Computed values

PdSnY (F-43m)
functional: a learned potential, quasi-harmonic to first order, on a structure that the potential relaxed and DFT didn't
mean linear thermal expansion at 300 K by a learned potential: 11.1 10⁻⁶/K
mean linear thermal expansion from 300 to 1000 K by a learned potential: 11.4 10⁻⁶/K
mean Grüneisen parameter at 300 K by a learned potential: 1.80
thermal pressure coefficient at 300 K by a learned potential: 3.08 MPa/K
thermal expansion along a at 300 K by a learned potential: 11.1 10⁻⁶/K
thermal expansion along b at 300 K by a learned potential: 11.1 10⁻⁶/K

AcRu2In2B (P4/mmm)
functional: linear response in r2SCAN
electron-phonon coupling λ in r2SCAN: 0.17

antiperovskite Sr3SnO (Pm-3m)
functional: PET-OMAD, Reuss's bound at 300 K, on a structure that the potential relaxed and DFT didn't
Reuss bulk modulus at 300 K by a learned potential: 42.6 GPa

In2S3 (indium sulphide) (I4_1md)
functional: HSE06
volume: 31.2 Å³ per atom
experiment: In2S3 (R-3c): volume = 21.83 Å³/atom (diffraction)

ErO3Rh (Pnma), temperature: 300
functional: PBEsol
lattice thermal conductivity in its best direction at 300 K by the Boltzmann equation in PBEsol: 2.93 W/(m K)
mean lattice thermal conductivity with one isotope of each element at 300 K by the Boltzmann equation in PBEsol: 2.64 W/(m K)
share of the heat-carrying phonons' scattering that is by four-phonon collisions at 300 K by the Boltzmann equation in PBEsol: 28 %
free path beyond which half of the heat is carried at 300 K by the Boltzmann equation in PBEsol: 3.6 nm

NiTe6Y2 (Amm2)
functional: r2SCAN+rVV10
density: 6.77 g/cm³
energy above competing phases: 107 meV/atom
cohesive energy: 4.10 eV/atom
states at Fermi level: 0.33 per eV per atom

CuO2Rh (P6_3/mmc), temperature: 300
functional: r2SCAN
lattice thermal conductivity in its best direction at 300 K by the Boltzmann equation in r2SCAN: 86.60 W/(m K)
mean lattice thermal conductivity with one isotope of each element at 300 K by the Boltzmann equation in r2SCAN: 88.30 W/(m K)
share of the heat-carrying phonons' scattering that is by four-phonon collisions at 300 K by the Boltzmann equation in r2SCAN: 13 %
free path beyond which half of the heat is carried at 300 K by the Boltzmann equation in r2SCAN: 126.6 nm
lattice thermal conductivity along a at 300 K by the Boltzmann equation in r2SCAN: 83.99 W/(m K)
lattice thermal conductivity along b at 300 K by the Boltzmann equation in r2SCAN: 83.99 W/(m K)

MgTe2Zn (I-42d)
functional: HSE06
theoretical band gap: 2.79 eV

AgBr6Cs2Hg (I4/mmm)
functional: anisotropic Eliashberg theory in r2SCAN
superconducting temperature by anisotropic Eliashberg theory in r2SCAN: 0.8 K

RhSiSr (Pnma)
functional: r2SCAN
theoretical band gap: 0.00 eV

Y3Ag3Sb4 (I-43d)
functional: r2SCAN
volume: 24.5 Å³ per atom

double perovskite Cl6Cs2CuSb
functional: HSE06
magnetic moment: 0.00 μB per atom